Computed values

Ti3Pt2NiSi3 [P3m1] (+1% uniaxial strain along [11-20]) was studied in B3PW91, where its calculated smallest direct gap equals 2.235 eV.
Ga1 Mg1 Zn2 [Pmma, No. 51] (+2% uniaxial strain along [001], other dimensions held) was studied in r2SCAN, where its mean distance to the nearest neighbour equals 2.749 Å, its shortest distance from Mg to its first shell of neighbours equals 2.852 Å and its longest distance from Mg to its first shell of neighbours equals 3.142 Å.
Within r2SCAN, Ag1 Te2 Zn1 [I4̄2d, No. 122] (+3% uniaxial strain along [110]) is found to have a lattice constant a of 6.382 Å, a lattice constant c of 11.73 Å, a density of 5.960 g/cm³, a mean distance to the nearest neighbour of 2.661 Å, a shortest distance from Te to its first shell of neighbours of 2.632 Å and a longest distance from Te to its first shell of neighbours of 2.750 Å.
Within PBEsol, Al1 As1 In1 P1 [P3m1, No. 156] is found to have a calculated smallest direct gap of 0.793 eV.
Within LDA, TlAu2PO4 [I-42m] is found to have a calculated band gap of 0.50 eV.
Cd1 Cs2 H1 Sb1 [P2₁/m, No. 11] was studied in mBJ, where its mean electron effective mass equals 0.31 electron masses.
Within PBEsol, a two-dimensional structure of S1 Se1 Sn2 (+2.25% biaxial strain in its plane) is found to have an electron affinity of 3.51 eV.
Within MVS, B2 Ge1 Np1 [R3̄m, No. 166] is found to have a density of states within about 0.4 eV of the Fermi level of 0.557 states/eV per atom, a spin polarisation near the Fermi level of 49.77 % and a largest spin moment on one atom of 3.623 μB.
CdClI [Cm] (Cm order with 50% unlike pairs) was studied in RPA@r2SCAN, where its energy relative to the C2/m order equals 33.19 meV/atom.
Within HSE06, Au1 In1 [Pnma, No. 62] (+3.6% uniaxial strain along [100]) is found to have a volume of 21.4 Å³ per atom.
Within PET-OMat-S (machine-learned potential), Ag4 Au1 Bi2 Cu1 Te8 [I4̄m2, No. 119] is found to have a lowest optical phonon at the zone centre (negative if imaginary) of 24.89 cm⁻¹.
Within HSE06, copper manganese tin sulfide (Cu₂MnSnS₄) [Fmm2, No. 42] is found to have a hole mass (harmonic mean over directions) of 0.489 m_e and a largest spin moment on one atom of 4.463 μB. Experiment gives Cu2MnSnS4 (I-42m) an ordered moment of 4.28 μB (for Mn, at 2 K, by neutron diffraction, on a single crystal).
Within HSE06, Bi1 Br1 Nd1 O4 Sb1 [I4/mmm, No. 139] (on the lattice of NdBiSbO4I) is found to have a net magnetic moment of 0.38 μB per atom.
Within PET-MAD-S 1.6+D3(BJ) (machine-learned potential), Mo3 S4 Se2 [Cm, No. 8] (at 6 GPa) is found to have a volume of 16.9 Å³ per atom.
Within optB88-vdW, Al1 Co1 F6 [R3̄, No. 148] is found to have a density of states within about 0.2 eV of the Fermi level of 0.849 states/eV per atom, a spin polarisation near the Fermi level of -100 % and a largest spin moment on one atom of 3.115 μB.
Hf1 Se8 Sn2 Zr1 [P3m1, No. 156] was studied in rev-vdW-DF2, where its volume equals 25.8 Å³ per atom.